DFT results

[DFT-PBEsol] AlCdPt₂ [No. 123], with the lattice vectors of Pt₂CdZn: phonon resistivity ρph perpendicular to c at T = 300 K = 5.873 μΩ·cm, phonon-limited resistivity along the c axis at 300 K = 4.457 μΩ·cm, EPC constant λ = 0.229, mean free path of electrons at 300 K = 29.25 nm
[HISS] SrCuRuGe2 [I-4m2]: calculated Eg = 0.00 eV
[DFT-r2SCAN] InGa2AlAs4 [I-4]: calculated density = 5.005 g cm⁻³, mean NN distance = 2.478 angstrom, lattice parameter a = 5.783 angstrom, lattice parameter c = 11.53 angstrom, average of the 4 shortest interatomic distances from the As site = 2.503 angstrom
[DFT-r2SCAN] Nb₃Hf₂N₄ [No. 164]: calculated Eg = 0.00 eV
[PET-MAD-S 1.6 (machine-learned potential)] In6GaSb7 [R3m] (remark: metallic, and in good metals electrons carry most of the heat; the lattice part leaves out scattering by electrons, so may be too high): lowest optical-branch frequency at the BZ center (negative for an imaginary mode) = 21.54 cm^-1, average κL at 300 K = 11.08 W/mK, κ_lat ⊥ c at 300 K = 11.35 W/mK, κph ∥ c at 300 K = 10.54 W/mK, average lattice thermal conductivity of the isotopically pure crystal at 300 K = 11.14 W/mK
[DFT-PBEsol] Zn₂Pb₂BeTe₅ [No. 160] (remark: without LO-TO splitting): highest optical phonon frequency at Γ = 423 cm^-1
[DFT-PBEsol] GaCu₂Ag₄ [No. 139] (remark: without LO-TO splitting): highest optical phonon frequency at Γ = 222 cm^-1
[DFT-PBEsol] Ge₂N₂O [No. 36], +2% strain along the [010] axis, no transverse cell relaxation: static dielectric constant κ = 7.7
[HISS] Co₂Y₂CSi₂ [No. 12], 1.5 GPa: calculated Eg = 0.00 eV
[HSE06+D3(BJ)] SnInSe₃ [No. 162]: calculated minimum direct energy gap = 1.318 eV
[DFT-r2SCAN] Nb₃B₄ [No. 71], ε_biax = -2.4% in the (100) plane: atomic volume = 10.1 Å³ per atom [observed: unstrained Nb3B4 (Immm): volume = 10.97 Å³/atom (diffraction)]
[DFT-PBEsol] Au₄Mn [No. 12] (remark: not the ground state): net magnetization = 0.00 μ_B/atom [observed: Au4Mn (I4/m): saturation moment per atom = 0.83 μB (macroscopic magnetization)]
[DFT-HSE06] SnCdCu₂Se₃S [No. 8]: atomic volume = 24.0 Å³ per atom
[r2SCAN-L] Cu₆LiGe [No. 187]: calculated Eg = 0.00 eV
[DFT-HSE06] LaSi2 [I41/amd], on the lattice of YSi2: D(E) averaged from about 0.2 eV below to about 0.2 eV above EF = 0.278 states/eV per atom
[DFT-r2SCAN] WTaGe [No. 129], with the lattice vectors of TaVGe: ρ0 × λ (∥ c) = 24.26 10⁻¹⁶ Ω m²
[DFT-r2SCAN] InAg₄Sr [No. 216]: ρ(300 K) = 21.6 μΩ·cm
[DFT-HSE06] rock-salt zinc(II) oxide, uniaxial strain ∥ [001]: -1%: calculated Eg = 2.68 eV [observed: unstrained ZnO (P63mc): band gap = 3.2 eV (300 K)]
[DFT-PBEsol] Ag₃Pt₅ [No. 65]: formation energy = 0.04 eV atom⁻¹
[OFR2] CuIr₂Ag [No. 123]: atomic volume = 14.2 Å³ per atom
[DFT (LDA)] GaY₅N₆ [No. 10]: formation energy = -1.78 eV atom⁻¹
[vdW-DF2] MnBi2 [Pnnm] (remark: not the ground state; doubtful: it relaxed to a cell whose proportions differ from the given one's by over 8%): net magnetization = 1.10 μ_B/atom
[DFT-r2SCAN] KAgMgSeS [P-1]: calculated Eg = 2.46 eV
[DFT (LDA)] ordered GaTe₀.₅S₀.₅ [No. 186]: lowest optical-branch frequency at the BZ center (negative for an imaginary mode) = 18.96 cm^-1
[DFT (LDA)] RhHfLiSi [No. 216]: formation energy = -0.82 eV atom⁻¹
[DFT-HSE06] AuIn₃As₄ [No. 121]: lowest optical-branch frequency at the BZ center (negative for an imaginary mode) = 45.56 cm^-1
[DFT-HSE06] CaSrBaTeO₆ [No. 8]: formation energy = -2.47 eV atom⁻¹
[DFT-PBEsol] YLa₂O₃ [No. 12]: atomic volume = 15.5 Å³ per atom
[DFT-PBEsol] Pd3Al [P63/mmc]: D(E) averaged from about 0.2 eV below to about 0.2 eV above EF = 0.830 states/eV per atom
[DFT-PBEsol] Y₂TeSeF₂ [No. 12], ε_biax = +0.5% in the (010) plane: atomic volume = 22.3 Å³ per atom
[WC] magnesium orthogermanate (Mg₂GeO₄) [No. 227], 6 GPa: atomic volume = 9.8 Å³ per atom [observed: Mg2GeO4 (Fd-3m) at ambient pressure: volume = 10.01 Å³/atom (diffraction)]
[DFT-r2SCAN] SnCu₄Zr [No. 216]: D(E) averaged from about 0.2 eV below to about 0.2 eV above EF = 0.871 states/eV per atom